| crystal | symmetry | case | experiment | method | computed band gap [eV] |
|---|---|---|---|---|---|
| Nb₃WS₈ | R3m | - | - | r²SCAN | 0.0 |
| WRhAl | P3₁12 | - | - | HISS+SOC | 0.0 |
| ZrPdP | P-62m | - | - | HSE | 0.0 |
| A15 Ti₃Ir | - | - | band gap = 0 eV (a metal, no gap) | PBEsol+DMFT | 0.0 |
| 1T-NbTe₂ | - | -0.5% [11̄00] uniaxial strain | unstrained NbTe2 (C2/m): band gap = 0 eV (a metal, no gap) | HSE06+D3(BJ) | 0.0 |
| BeCd3S4 | P-43m | +0.5% biaxial strain in the (001) plane | - | AM05 | 1.7 |
| CsKPdI₃Cl | Pm | - | - | HISS | 2.4 |
| HfZrTiN₃ | P3m1 | - | - | HSE | 0.0 |